Crystal, Space group, Case, Theory, Remark, Result, observed
CoNiZn2, P4/mmm, -, r2SCAN+SOC, -, density of states within about 0.2 eV of the Fermi energy 0.562 states/eV per atom, -
LuGaCO, R-3m, -, SevenNet-l3i5+D3(BJ) (machine-learned potential), without LO-TO splitting, maximum zone-center phonon frequency (no LO-TO splitting) 617 cm^-1, -
T′-La2CuO4, I4/mmm, -, HSE06, -, average volume per atom 14 Å3/atom, La2CuO4 (Cmce): volume = 13.58 Å³/atom (diffraction)
VPtSi, P63/mmc, -, TM, doubtful: it includes the strain energy of another functional's geometry, formation energy from the elements -0.6 eV/atom, -
ZrFeRhGa, F-43m, at 3 GPa, r2SCAN, without LO-TO splitting, maximum zone-center phonon frequency (no LO-TO splitting) 241 cm^-1, -
SrMg2As2O8, R-3, -, PBEsol+D3(BJ), -, electron effective mass 0.40 m_e, -
Zn2GeTe4, I-42m, -0.75% uniaxial strain along [100], PBEsol, -, strain energy E_s 0.168 meV/atom; σ_uniaxial (tensile > 0) -0.241 GPa, -
Cu2CdGeSe3Te, Cm, uniaxial strain ε = -1% along [010], LDA, -, average volume per atom 23 Å3/atom, -